First-principles data

We ran LAK on Mn6TaPtN2 (#123) (lattice parameters set to Mn6RuPtN2 values) and found that its theoretical band gap is 0.0 eV.

When MgScSe2I (#119) is calculated with GW (G0W0 from PBE), the theoretical band gap is 3.2 eV.

When ordered GaTe0.5Se0.5 (#160) is calculated with PBE, the theoretical band gap is 0.3 eV. Measurements on GaTe0.5Se0.5 (alloy, monoclinic, C2/m) find a band gap of 1.8 eV (nanostructure, photoluminescence).

When Mn3Cu3SbP2 (#174) is calculated with PBE (remark: not the ground state), the theoretical band gap is 0.0 eV.

When OsRuB4 (#25) (-2% isotropic strain within the (001) plane) is calculated with r2SCAN, the theoretical band gap is 0.0 eV.

We ran r2SCAN on AlBN2 (#156) (+3% isotropic strain within the (0001) plane) and found that its theoretical band gap is 4.8 eV.

We ran HSE06@PBE on a sheet of GeSn3O4 and found that its theoretical band gap is 3.7 eV.

We ran HSE06@PBE on Cd2ZnS2Se (#44) and found that its theoretical band gap is 1.8 eV.